Calculated properties

DFT (LDA) gives SrCaHgGe (space group I-4m2) a max. Γ phonon freq. (computed cell) of 183.8 cm-1.
DFT-r2SCAN gives Sn₅GeSi₃C₃ (space group Cm, no. 8) ((010) biaxial strain, ε = -1%) a computed band-gap energy of 0.00 eV.
DFT-r2SCAN gives Sc2O3 (space group C2/m) a computed min. direct gap of 4.504 eV. In the lab, Sc2O3 (Ia-3) shows a band gap of 6.0 eV (approximate).
r²SCAN+D3(BJ)-ATM predicts that LuInSb₂O₈ (space group Cm, no. 8) (remark: doubtful: it includes the strain energy of another functional's geometry) has an enthalpy of formation of -2.05 eV per atom.
DFT-PBEsol gives ZrCu₂Ni₂Ga (space group Imm2, no. 44) a computed band-gap energy of 0.00 eV.
DFT (LDA) gives HfZrSnSe5Te (space group Cm) a near-Fermi-level density of states (DOS, window half-width ≈ 0.4 eV) of 0.234 states/eV per atom.
DFT-HSE06 predicts that fluorite CdF₂ (space group Fm-3m, no. 225) (under uniaxial strain of -2.25% in the [111] direction) has a computed min. direct gap of 5.666 eV. In the lab, unstrained CdF2 (Fm-3m) shows a smallest direct gap of 8.7 eV.
DFT-PBEsol gives YSc₅Se₃S₃ (space group Cm, no. 8) an enthalpy of formation of -1.89 eV per atom.
MS2 gives NbRuAs (space group F-43m, no. 216) an atomic volume of 17.2 Å3/atom.
DFT-HSE06 gives Ba₃Lu₂S₆ (space group I4/mmm, no. 139) a computed min. direct gap of 2.419 eV and a directionally averaged hole effective mass (harmonic mean) of 0.650 m₀.
DFT-PBEsol predicts that SrIrF₆ (space group R-3, no. 148) (remark: without LO-TO splitting) has a maximum zone-center phonon frequency (no LO-TO splitting) of 632 cm-1.
DFT-PBEsol predicts that CaLa2Zn3 (space group P4/mmm) has a lowest optical phonon frequency at Γ (imaginary shown as negative) of 65.98 cm-1.
BEEF-vdW gives Sr₂Cd₃O₅ (space group Cmmm, no. 65) an atomic volume of 17.0 Å3/atom.
PBE0 predicts that NaNCO (space group R3m) has a computed min. direct gap of 6.863 eV.
HSE12s predicts that SnGe₃C₂ (space group Cm, no. 8) (external pressure of 8 GPa) has a near-Fermi-level density of states (DOS, window half-width ≈ 0.2 eV) of 0.232 states/eV per atom.
HSE12s gives Ni₂Cu₃Al₃ (space group P-62m, no. 189) a computed band-gap energy of 0.00 eV.
PET-OMAD-S (machine-learned potential) gives MgIr₂Ga (space group P4/mmm, no. 123) (+1.5% biaxial strain in (100), no Poisson relaxation) a strain energy of 8.522 meV/atom and a ⟨σ∥⟩ (tension positive) of 6.255 GPa.
PET-MAD-S 1.6+D3(BJ) (machine-learned potential) predicts that K3RbF4 (space group Cmmm) has an enthalpy of formation of -2.99 eV per atom.
DFT-HSE06 predicts that GeC₂N₂S₂ (space group P-1, no. 2) has a computed min. direct gap of 2.892 eV.
EAM (force field) predicts that Co2Ni3Ag (space group P4/mmm) (-1.5% biaxial strain in the (001) plane) has an atomic volume of 12.1 Å3/atom.
DFT-PBEsol gives Zn₄TaNbN₆ (space group C2, no. 5) an enthalpy of formation of -0.52 eV per atom.
r²SCAN+SOC predicts that Y₄CS₃ (space group I4/mmm, no. 139) has an atomic volume of 20.2 Å3/atom.
DFT-HSE06 predicts that Al₂SSe₂ (space group Cc, no. 9) has a computed min. direct gap of 3.569 eV.
DFT-PBEsol gives Sn₅GeS₂Se₂Te₂ (space group Cm, no. 8) (remark: doubtful: the cell and its end members may not have kept one structure) a formation energy referenced to the Cm phases of Ge₃SSeTe and Sn₃SSeTe of 12.98 meV/atom.